First-principles data

Compound  Symmetry  System  Method  Remark  Result  observed
ScCu2InO4  C2/m  -3% biaxial strain in the (001) plane, other dimensions held  LDA  doubtful  orientationally averaged effective hole mass (harmonic average) 2.696 m₀; strain energy per atom 32.41 meV atom⁻¹  -
PtPdGe  P-62m  -  SevenNet-l3i5 (machine-learned potential)  without LO-TO splitting  highest optical phonon frequency at Γ 221 1/cm  -
MgSiN2 (magnesium silicon nitride)  R3m  using the MgGeN2 cell parameters  PET-OMAD-S+D3(BJ) (machine-learned potential)  without LO-TO splitting  highest optical phonon frequency at Γ 980 1/cm  unstrained MgSiN2 (wurtzite-derived orthorhombic, Pna21): highest zone-centre phonon 1026 cm⁻¹ (powder, Raman)
TiNb2HfO8  Cmm2  uniaxial strain ∥ [001]: -1.5%  PBEsol  -  largest atomic spin magnetic moment 0.297 Bohr magnetons; strain energy per atom 2.363 meV atom⁻¹; uniaxial stress (tension positive) -3.972 GPa  -
NaTl-type LiCd  Fd-3m  -  PET-MAD-S 1.6 (machine-learned potential)  -  cell volume per atom 18.5 Å3/atom  -
TiMo  Cmmm  -  LDA  -  lowest zone-centre optic mode frequency (negative when imaginary) 184.5 1/cm  -
Al6Ti5Rh  P4/mmm  -  MACE-MPA-0 (machine-learned potential)  -  cell volume per atom 15.8 Å3/atom  -
GaScMgO4  R3m  -  PBEsol  -  formation energy from the elements -2.79 eV atom⁻¹  -
CoPtSi2  P21  +2.25% biaxial strain in the (010) plane  PBE  -  density of states N(E) averaged over approximately E_F ± 0.2 eV 0.379 states/eV per atom; strain energy per atom 4.899 meV atom⁻¹; average in-plane normal stress (+ tensile, − compressive) 2.278 GPa  -
alpha-lithium nitride  -  -  GW (G0W0@PBEsol)  -  calculated VBM–CBM gap 1.85 eV  band gap 2.2 eV (300 K)
TiPb3F10  Pmmm  -  PBE  -  lattice parameter a 3.829 Å; b-axis length 6.915 Å; c-axis lattice parameter 7.445 Å; density ρ 7.240 g cm⁻³; mean NN distance 2.298 Å  -
GaIn2P3  I-4m2  biaxially strained by -2% in the (110) plane  PBEsol  -  orientationally averaged effective hole mass (harmonic average) 0.149 m₀; strain energy per atom 6.416 meV atom⁻¹; average in-plane normal stress (+ tensile, − compressive) -2.194 GPa  -
Ag3Mg  Cmmm  -  PET-OMAD-S (machine-learned potential)  -  bulk modulus 89 GPa  -
WTaS3Se  -  nanosheet, +1% in-plane uniaxial strain perpendicular to the shortest lattice vector  r2SCAN+rVV10  -  density of states N(E) averaged over approximately E_F ± 0.2 eV 0.437 states/eV per atom  -
Ca2Sn2Se3Te3  Cm  -  PBE  doubtful: it includes the strain energy of another functional's geometry  formation energy from the elements -0.77 eV atom⁻¹  -
B2 cobalt aluminide  -  -  PBEsol  -  cell volume per atom 11.3 Å3/atom  -